DFT results

[GGA-PBEsol] 27R-SiC [R3m], +1% biaxial strain in the (0001) plane: average volume per atom = 10.5 A^3/atom; vs measured: unstrained SiC (27-layer polytype, R3m): volume 10.34 Å³/atom (diffraction)
[rev-vdW-DF2] WMoSeTe3 [P3m1], -2.4% biaxial strain in the (0001) plane: average volume per atom = 23.2 A^3/atom
[SevenNet-l3i5 (machine-learned potential)] thorium palladium silicide (ThPd2Si2) [I4/mmm, #139], +2.4% biaxial strain parallel to (001): average volume per atom = 18.4 A^3/atom
[LDA] cadmium zinc oxide (CdZnO2) [R-3m, #166]: average volume per atom = 10.9 A^3/atom
[PET-OMAD-S+D3(BJ) (machine-learned potential)] In3GaTe2Se2 [P3m1], -1% biaxial strain in the (0001) plane: average volume per atom = 28.5 A^3/atom
[GGA-PBE] GePb2O6 [C222, #21] (remark: doubtful): average volume per atom = 22.7 A^3/atom
[rev-vdW-DF2] bismuth sulfide bromide [Pmmn, #59]: average volume per atom = 30.6 A^3/atom; vs measured: BiSBr (Pnma): volume 26.00 Å³/atom (diffraction)
[optB88-vdW] MgZnO2 [P-4m2], +1.5% biaxial strain in the (001) plane: average volume per atom = 12.3 A^3/atom